## cubic BaHg [Pm-3m]
GGA-PBE results
volume: 38.2 A^3/atom

## hexagonal hafnium diboride, pressure: 7.5 GPa
GGA-PBE results
volume: 9.7 A^3/atom
expt.: HfB2 (P6/mmm) at ambient pressure: volume 9.90 Å³/atom (diffraction)

## calcium carbide-I, uniaxial strain ∥ [110]: -3%
PET-OMat-S (machine-learned potential) results
volume: 15.8 A^3/atom
expt.: unstrained CaC2 (P-1): volume 16.32 Å³/atom (diffraction)

## 3C-silicon carbide, uniaxial strain ∥ [110]: +1.6%
GFN1-xTB (tight binding) results
volume: 11.4 A^3/atom
expt.: unstrained SiC (F-43m): volume 10.35 Å³/atom (diffraction)

## Pb [Fm-3m]
PET-OMAD-S (machine-learned potential) results
volume: 30.1 A^3/atom
expt.: volume 30.33 Å³/atom (diffraction)

## MgO [Fm-3m], at 6 GPa
PBE+D3(BJ) results
volume: 8.9 A^3/atom
expt.: MgO (Fm-3m) at ambient pressure: volume 9.35 Å³/atom (300 K, diffraction)

## wurtzite beryllium sulfide [P63mc]
PBE+D3(BJ) results
volume: 14.0 A^3/atom

## ScAu2In [Fm-3m]
LDA results
volume: 18.0 A^3/atom
expt.: volume 18.73 Å³/atom (diffraction)

## zinc-blende beryllium selenide
GGA-PBEsol results
volume: 17.0 A^3/atom

## BN [Fmm2]
rev-vdW-DF2 results
volume: 9.0 A^3/atom
expt.: BN (F-43m): volume 5.91 Å³/atom (diffraction)

## Zn2SSe [P3m1], -1.5% biaxial strain in the (0001) plane
Stillinger-Weber (force field) results
volume: 21.0 A^3/atom

## rock-salt SrSe [Fm-3m], at 6 GPa
GGA-PBE results
volume: 27.9 A^3/atom
expt.: SrSe (Fm-3m) at ambient pressure: volume 30.23 Å³/atom (diffraction)